Q: What does r²SCAN+SOC give for the (0001) surface plane of TaSn2 in P6422 (7.4 Å film)?
A: The calculated band gap is 0.00 eV.

Task: estimate the hybrid DFT (HSE06) result for the (100) surface plane of LiBaGaP2 in C2/m (10.8 Å film).
Answer: calculated band gap 1.21 eV

Q: What does HSE06+D3 give for NbI3Br in C2/m?
A: The calculated band gap is 0.82 eV.

Task: estimate the hybrid DFT (HSE06) result for the (10-11) surface plane of TiIr3 in P63/mmc (9.6 Å film).
Answer: calculated band gap 0.00 eV

Q: What does optPBE-vdW give for a sheet of Sn4GeSSe9 in Cm (2 layers)?
A: The calculated band gap is 0.45 eV.

Q: What does HSE06+D3 give for an atomically thin sheet of Ca2CdI6 in P-31m (2 layers)?
A: The calculated band gap is 3.86 eV.

Task: estimate the HISS result for the (11-20) surface of In4NP3 in P3m1 (6.0 Å film).
Answer: calculated band gap 2.00 eV

Task: estimate the hybrid DFT (HSE06) result for the (001) surface plane of NaAsS2 in C2/c (8.2 Å film).
Answer: calculated band gap 1.86 eV
Measurements on bulk NaAsS2 (P21/c) find a band gap of 2.23 eV.